Na2Mg(SO4)2·16H2O (P-1): theory against experiment

Volume
- calculated, r2SCAN+rVV10: 8.93 Å³/atom
- measured: 9.23 Å³/atom (298 K, diffraction)